Computed values

According to DFT (r2SCAN), La2MgIrO6 (space group R-3) has a Curie temperature of 40 K, a mean field temperature of 52 K, a Curie Weiss temperature of 52 K, a magnon bandwidth of 44 meV, a spin wave stiffness of 126 meV Å² and an exchange stiffness of 0.41 pJ/m. In experiments on La2MgIrO6 (P21/c), the Curie-Weiss temperature is -19 K (from the magnetic susceptibility, on a polycrystal).
At the r²SCAN with spin–orbit coupling level, Hf3Fe2Co7 (space group R-3m) shows an orbital moments (spins along a, Fe) of 0.061 μB.
At the DFT (r2SCAN) level, In15GaSn4 (space group P4/mmm) shows an energy above hull of 74 meV/atom.
According to r²SCAN+U, Cu3TiO4 (space group C2/m) has a hole mass (along b) of 2.1 m_e, a hole mass (at 5° from a) of 9.0 m_e and a hole mass (at 5° from the normal to the ab plane) of 22 m_e.
At the DFT (r2SCAN) level, Ba4InGe (space group P-1) shows a field gradient Vzz (In) of -6.19 ×10²¹ V/m², a field gradient's asymmetry (In) of 0.88, a quadrupole coupling size (In) of 116 MHz, a highest NQR line (In) of 18.0 MHz, a field gradient Vzz (Ge) of 11.7 ×10²¹ V/m² and a field gradient's asymmetry (Ge) of 0.31.
According to DFT (r2SCAN), Ni2Pd3Zn (space group Cmmm) has a mean Bader basin volume (Ni) of 10.9 Å³, a mean Bader basin volume (Pd) of 15.8 Å³ and a mean Bader basin volume (Zn) of 10.8 Å³.
According to r²SCAN with spin–orbit coupling, Bi4GeTe6S (space group P-3m1) (remark: The undoped crystal's own electrons and holes change the coefficient by 10 μV/K or more up to 10¹⁹ per cm³ at 300 K, up to 10²⁰ at 600 K and up to 10²⁰ at 900 K, and the second set's often at heavier doping and lower temperature too. Those values, of which some even have their sign reversed, hang on the gap, and on giving electrons and holes the same relaxation time. r2SCAN can close a real gap. HSE06 gives these bands a gap of 0.06 eV) has a undoped conductivity over relaxation time (300 K) of 0.52 ×10¹⁸ per Ω m s, a undoped conductivity over relaxation time (600 K) of 1.8 ×10¹⁸ per Ω m s and a undoped conductivity over relaxation time (900 K) of 3.6 ×10¹⁸ per Ω m s.
At the r²SCAN with spin–orbit coupling level, n-type carriers in 51R-carborundum shows a highest power factor over relaxation time (with a coefficient of at least 100 microvolt per K, 300 K) of 4.7 ×10¹⁰ W/(m K² s) and a highest power factor over relaxation time (with a coefficient of at least 100 microvolt per K, 600 K) of 9.8 ×10¹⁰ W/(m K² s).
According to r²SCAN with spin–orbit coupling, V2CrGa (space group P42/mmc) has a magnetic anisotropy energy of 0.019 meV per magnetic atom.
According to hybrid DFT (HSE06), Ag_i in La2Si2O7 glass (mean over sites) (remark: this method missed its lab check; a learned potential made the glass) has a vertical level above valence band (charge +2 to +1) of 2.43 eV, a vertical level below conduction band (charge +2 to +1) of 3.42 eV, a vertical level above valence band (charge 0 to +1) of 2.67 eV, a vertical level below conduction band (charge 0 to +1) of 3.16 eV, a vertical level above valence band (charge 0 to -1) of 5.25 eV and a vertical level below conduction band (charge 0 to -1) of 0.58 eV.
At the r²SCAN with spin–orbit coupling level, holes in indium(II) sulfide (space group P63/mmc) shows a Seebeck coefficient at 600 K (doping 1e+21 per cm³) of 54 μV/K.
According to r²SCAN with HSE06 band edges, S_P in Ba3(BO3)P (space group P63/mmc) (remark: further charges may be stable) has a transition level above valence band (+1/0) of 2.21 eV.
At the r²SCAN with spin–orbit coupling level, FeAgZn2 (space group P4/mmm) shows an orbital moments (spins along c, Fe) of 0.054 μB and an orbital moments (spins along a, Fe) of 0.061 μB.
According to r²SCAN with spin–orbit coupling, (NH4)2NaVF6 (space group C2/m) has an orbital moments (spins along [−0.10 0 1], V) of -0.041 μB.
According to r²SCAN+rVV10, NaAuTe (space group P63/mmc) has a quadrupole coupling size (Au) of 436 MHz and a highest NQR line (Au) of 218 MHz.
According to DFT (r2SCAN), La2Zn4Ga3Si (space group P-4m2) has an elastic constant (C44) of 27.2 GPa.
At the DFT (r2SCAN) level, LaIrC2 (space group Cc) shows a quadrupole coupling size (Ir) of 1100 MHz and a highest NQR line (Ir) of 554 MHz.
According to r²SCAN+rVV10, a cubic NiAl(110)/cuprite Cu2O(110) junction (remark: this method failed a lab check: work of separation) has a work of separation of 2.28 J/m².
At the DFT (r2SCAN) level, Ba2Fe4AsP3 (space group Amm2) shows a slowest magnon speed of 25 km/s.
According to DFT (r2SCAN), CaPtCuAl5 (space group Imm2) has a field gradient's asymmetry (Cu) of 0.38.
At the DFT (r2SCAN) level, the 193Ir Mössbauer spectrum of CrIrF6 (space group R-3) shows a quadrupole splitting (Ir) of -0.23 mm/s, a field gradient Vzz (Ir) of -1.48 ×10²¹ V/m² and a field gradient's asymmetry (Ir) of 0.00.
According to DFT (r2SCAN), SrNiN (space group P4/mmm) has a cohesive energy of 4.39 eV/atom and a density of 5.19 g/cm³.
At the r²SCAN with spin–orbit coupling level, MnIrZn2 (space group I4/mmm) shows a magnetic anisotropy constant of 2.62 MJ/m³, a magnetic anisotropy energy of 0.90 meV per magnetic atom, a magnetic anisotropy field of 7.3 T, a magnetic hardness parameter of 2.02 and a bound on the energy product of 161 kJ/m³.
At the r²SCAN+rVV10 with HSE06 band edges level, a vertical GeBi2Te4/PtSe2 heterostructure of monolayers (remark: this method failed a lab check: barrier for holes) shows a hole barrier from the lower sheet into the upper of -0.448 eV.